Computed values

According to MEAM (force field), Fe13Ni3 [P4/mmm] has a volume per atom of 11.7 Å³/atom. At the SCAN level, Li3Zn [Fm-3m] shows a volume per atom of 16.2 Å³/atom. At the DFT (PBEsol) level, Y6ScAlN8 [C2/m] shows a volume per atom of 13.2 Å³/atom. At the rVV10 level, FeTaSe4 [P-6m2] (ferromagnetic configuration) shows a volume per atom of 21.4 Å³/atom. At the DFT (PBE) level, Na2BiSbO4 [C2] (C2 order with 67% unlike pairs) shows a volume per atom of 16.2 Å³/atom. According to RPBE, KMgP [P4/nmm] has a volume per atom of 26.5 Å³/atom. At the DFT (PBE) level, TaCr5N6 [P-6m2] (+3% equibiaxial strain in (0001)) shows a volume per atom of 9.0 Å³/atom. At the DFT (LDA) level, PbSiAs2 [P3m1] shows a volume per atom of 26.0 Å³/atom. According to PET-OMat-S (machine-learned potential), nickel antimonide [P63/mmc] (wurtzite starting geometry) has a volume per atom of 21.2 Å³/atom. According to DFT (PBEsol), Sc8AlInN10 [P4/m] has a volume per atom of 11.1 Å³/atom. At the DFT (r2SCAN) level, MgLaLuO4 [I4mm] (at 6 GPa) shows a volume per atom of 12.1 Å³/atom. At the PET-OMAD-S+D3(BJ) (machine-learned potential) level, In2AlP3 [P3m1] shows a volume per atom of 23.0 Å³/atom. At the PET-OMat-S (machine-learned potential) level, Li4AuInGe2 [R-3m] shows a volume per atom of 16.2 Å³/atom. According to DFT (PBEsol), MgTiCo6C2 [P4/mmm] ([100] axis strained uniaxially by -2%) has a volume per atom of 10.2 Å³/atom. At the DFT (PBE) level, VTaSe4 [Cmmm] (+1.5% uniaxial strain along [001]) shows a volume per atom of 23.0 Å³/atom. According to PET-OMAD-S (machine-learned potential), MgZnSnO4 [Imma] (at 1.5 GPa) has a volume per atom of 11.6 Å³/atom. At the DFT (PBEsol) level, BaPbTi2O6 [Pmm2] (+1.6% equibiaxial strain in (010)) shows a volume per atom of 12.9 Å³/atom. According to PET-OMAD-S (machine-learned potential), Ni3Zn2Al [P4/mmm] (-1.2% uniaxial strain along [110]) has a volume per atom of 11.6 Å³/atom. According to DFT (r2SCAN), Zr3InN4 [Pm-3m] has a volume per atom of 12.4 Å³/atom. At the PET-OMat-S (machine-learned potential) level, HfZrNi2Si4 [Pm] (+3% biaxial strain in the (001) plane) shows a volume per atom of 14.7 Å³/atom. According to SevenNet-l3i5 (machine-learned potential), YGaAl2O6 [R32] (+2% equibiaxial strain in (0001)) has a volume per atom of 10.9 Å³/atom. At the PBEsol+D3 level, KO [P-62m] shows a volume per atom of 17.3 Å³/atom. When KO (Cmce) is measured, the volume is 19.10 Å³/atom (diffraction). According to DFT (LDA), rock salt vanadium monoxide [Fm-3m] has a volume per atom of 8.6 Å³/atom. When it is measured, the volume is 8.57 Å³/atom (diffraction). At the DFT (PBE) level, MgZnO2 [P4/mmm] (+1% equibiaxial strain in (001)) shows a volume per atom of 10.0 Å³/atom. At the DFT (PBE) level, neodymium iridate pyrochlore (+4.5% equibiaxial strain in (001)) shows a volume per atom of 13.4 Å³/atom. According to MACE-MPA-0 (machine-learned potential), silver indium oxide [R3m] has a volume per atom of 14.7 Å³/atom. When AgInO2 (R-3m) is measured, the volume is 14.63 Å³/atom (diffraction). According to DFT (PBEsol), K2PbCuBr6 [Fm-3m] has a volume per atom of 31.5 Å³/atom. According to DFT (LDA), V3B4 [Immm] (+1.6% equibiaxial strain in (001)) has a volume per atom of 8.3 Å³/atom. As measured, unstrained V3B4 (Immm) has a volume of 8.62 Å³/atom (295 K, diffraction). At the DFT (PBEsol) level, Nb3AlC2 [P63/mmc] ([0001] axis strained uniaxially by -1%) shows a volume per atom of 13.1 Å³/atom. According to DFT (PBEsol), famatinite Cu3SbS4 has a volume per atom of 19.1 Å³/atom. When it is measured, the volume is 19.49 Å³/atom (diffraction). According to PET-MAD-S 1.6 (machine-learned potential), AlBP2 [P3m1] has a volume per atom of 15.9 Å³/atom. According to DFT (LDA), zirconium monosilicide [Cmmm] has a volume per atom of 17.2 Å³/atom. Experimentally, ZrSi (Cmcm) has a volume of 17.49 Å³/atom (diffraction).